compound, symmetry, system, method, theoretical energy gap [eV], experiment
LiLuO2, I41/amd, -, DFT-LDA, 3.78, -
Ti-Ir-Ga compound TiIr2Ga, "I4/mmm, #139", uniaxially strained by -3% along [001], HSE06 hybrid DFT, 0.00, -
SrAuO2 (strontium gold oxide), "C2/m, #12", uniaxially strained by -0.5% along [010], mBJ, 2.36, -
C2 O6 P2 Te2, "C2/c, #15", at 6 gigapascals, rVV10, 0.00, -
Ti2SnO, P63/mmc, -, PBEsol+DMFT, 0.00, -
15R-zinc sulfide, -, shear strain of +2.25% between the [1-100] and [11-20] directions, HSE06 hybrid DFT, 3.40, unstrained ZnS (phase not stated): band gap 3.6 eV (300 K)
CaZnBiSb, I4/mmm, +0.5% biaxial strain in the (100) plane, HSE06 hybrid DFT, 0.00, -
Pb1 S1 Se1 Zn1, "P6_3mc, #186", -, PBE0, 2.23, -
Pb3Si3N8, P-6, -1.6% biaxial strain in the (0001) plane, HSE06 hybrid DFT, 1.45, -
Al6 As7 B1, "R3m, #160", "biaxial ε∥ = +1.5%, (0001) plane", N12, 0.29, -
As1 Bi2 K8 Rb4 Sb1, "Imm2, #44", at 1 gigapascals, PBE0, 1.11, -
KVCl6 (potassium vanadium chloride), "F-43m, #216", uniaxially strained by -2% along [111], HSE06 hybrid DFT, 1.98, -
Sc-Ag-Al compound Sc5Ag4Al, "P4/mmm, #123", "biaxial ε∥ = +0.75%, (100) plane", HSE06 hybrid DFT, 0.00, -
SrBiCuS2Se, Cmcm, -, SCAN0, 2.98, -
Ga2 S1 Se1 Te1, "Cc, #9", -, LAK, 2.35, -
Cd8 S3 Se1 Te4, "C2, #5", -, LAK, 1.37, -
C8H8OS2, "P-1, #2", "biaxial ε∥ = +1.5%, (001) plane", r2SCAN+D3(BJ)-ATM, 2.20, -
B4PAsSb2, Amm2, -, r2SCAN0, 2.01, -
Bi3SbSe2Te4, Pm, -1% biaxial strain in the (010) plane, HSE06+D3, 0.50, -
Hg4 Mg2 S1 Se5, "P3m1, #156", "biaxial ε∥ = -3%, (0001) plane", HSE06 hybrid DFT, 0.39, -
alpha-CTa2, -, at 2.5 gigapascals, rev-vdW-DF2, 0.00, "CTa2 (P-3m1) at ambient pressure: band gap 0 eV (a metal, no gap)"
Nb-Pt-Li compound Nb2PtLi3, "Pmm2, #25", -, HSE06 hybrid DFT, 0.00, -
CuInI4 (copper indium iodide), "C2/m, #12", -, PBE0, 1.40, -
Sc2V2O7, C2/m, spins alternating (110) planes, HSE06 hybrid DFT, 2.48, -
In2 La2 S5 Se1, "Cm, #8", -, B1WC, 1.20, -
C1 K1 O5 Pu1, "P6_3/mmc, #194", -, r2SCAN meta-GGA, 2.04, -
C10H8Br2Cl2N2Pd, P-1, at 2 GPa, HSE06+D3(BJ), 3.79, -
Ni-Pt-Ag compound NiPt4Ag3, "P3m1, #156", -, PBEsol+DMFT, 0.00, -
Br4 O1 Te1, "I4/m, #87", same cell size and shape as WOBr4, B3PW91, 1.31, -
Cd1 Pb3 Se1 Te3, "Cm, #8", "biaxial ε∥ = +3%, (001) plane", GLLB-SC, 1.16, -
pyrochlore lanthanum stannate, -, uniaxially strained by +3% along [110], HLE17, 2.97, "unstrained La2Sn2O7 (cubic, Fd-3m): optical gap 3.93 eV (hydrothermal powder, 13 nm crystallites, from absorption edge, UV-vis diffuse reflectance)"
Rh (rhodium), -, uniaxially strained by +1.2% along [111], HSE06 hybrid DFT, 0.00, "unstrained Rh (Fm-3m): band gap 0 eV (a metal, no gap)"